{"formula": "Cd₂Hg₃SeTe₄", "sg": "Imm2", "case": "(100) face, slab thickness = 9.1 Å", "xc": "DFT-HSE06", "computed direct gap E_g,dir [eV]": 1.562}
{"formula": "ZrO₂ (zirconium oxide)", "sg": "P4₂/nmc", "case": "(100) face, slab thickness = 7.2 Å", "xc": "HSE06@PBE", "computed direct gap E_g,dir [eV]": 5.396, "observed": "ZrO2 (tetragonal, P42/nmc): smallest direct gap = 5.87 eV (film, nanostructure, 5 nm layers in Al2O3 nanolaminate, Al2O3 absorption subtracted, optical transmission and reflection)"}
{"formula": "InGa5As6", "sg": "Cm", "xc": "HSE06+D3(BJ)", "remark": "doubtful: the result may owe much to the strain of another method's geometry", "computed direct gap E_g,dir [eV]": 0.738}
{"formula": "NaC (sodium carbide)", "sg": "I4₁/acd", "xc": "HSE06@PBE", "computed direct gap E_g,dir [eV]": 4.731}
{"formula": "rhombohedral GeSe", "xc": "DFT-PBE", "computed direct gap E_g,dir [eV]": 0.440, "observed": "GeSe (Pnma): smallest direct gap = 1.15 eV (single crystal, room-temperature absorption)"}
{"formula": "KCu₃S₂ (potassium copper sulfide)", "sg": "C2/m", "case": "(100) face, slab thickness = 13.2 Å", "xc": "LAK", "computed direct gap E_g,dir [eV]": 0.680, "observed": "bulk KCu3S2 (C2/m): band gap = 1.46 eV (powder, UV-vis absorption)"}
{"formula": "CdI2-type SnSe₂", "case": "free-standing 2D crystal, layer number N = 1", "xc": "HSEsol", "computed direct gap E_g,dir [eV]": 1.751, "observed": "bulk SnSe2 (CdI2 type, P-3m1): smallest direct gap = 1.97 eV (single crystal, 77 K, allowed direct transitions, optical absorption edge)"}
{"formula": "epsilon-GaSe", "xc": "DFT (LDA)", "computed direct gap E_g,dir [eV]": 0.742, "observed": "smallest direct gap = 2.03 eV (ε, single crystal, optical absorption)"}
{"formula": "Bi₂O₂S", "sg": "I4/mmm", "case": "(101) face, slab thickness = 7.4 Å", "xc": "HSE06@PBE", "computed direct gap E_g,dir [eV]": 2.853}
{"formula": "chalcopyrite MgSiAs2", "sg": "I-42d", "xc": "DFT-r2SCAN", "computed direct gap E_g,dir [eV]": 1.522, "observed": "band gap = 1.83 eV"}
{"formula": "Ge₂N₂O", "sg": "Cmc2₁", "case": "(010) face, slab thickness = 8.8 Å", "xc": "DFT-PBE", "computed direct gap E_g,dir [eV]": 1.563}
{"formula": "AgBiO2", "sg": "C2/m", "xc": "DFT-HSE06", "computed direct gap E_g,dir [eV]": 2.921}